First-principles data

- EuPd3Se4 (space group Pm-3n): r²SCAN atomic volume 21.8 Å^3/atom
- Rh3AgIn4 (space group Im-3m): r2SCAN+rVV10 atomic volume 16.9 Å^3/atom
- Sr12Sn4OS15 (space group I-43m): r²SCAN atomic volume 26.7 Å^3/atom
- bismuth sesquioxide (Bi2O3) (space group I-43m): r²SCAN atomic volume 17.4 Å^3/atom; vs expt.: Bi2O3 (P-421c): volume 16.91 Å³/atom (diffraction)
- NaTiO(PO4) (space group Pnma): r²SCAN atomic volume 11.6 Å^3/atom
- MgAu2Ga (space group P63/mmc): r²SCAN atomic volume 18.1 Å^3/atom; vs expt.: volume 17.91 Å³/atom (297 K, diffraction)
- TaCo4Ga3 (space group P4/mmm): r²SCAN atomic volume 12.4 Å^3/atom
- YCo2Si2 (space group I4/mmm): r²SCAN atomic volume 14.4 Å^3/atom
- Cu16O7 (space group I-43m): r²SCAN atomic volume 12.4 Å^3/atom
- HfSn2S4 (space group Pnma): r2SCANh atomic volume 24.5 Å^3/atom
- ScSbTe3 (space group R3m): r2SCAN+rVV10 atomic volume 31.2 Å^3/atom
- K2CdSnTeSeS2 (space group P1): r2SCANh atomic volume 29.2 Å^3/atom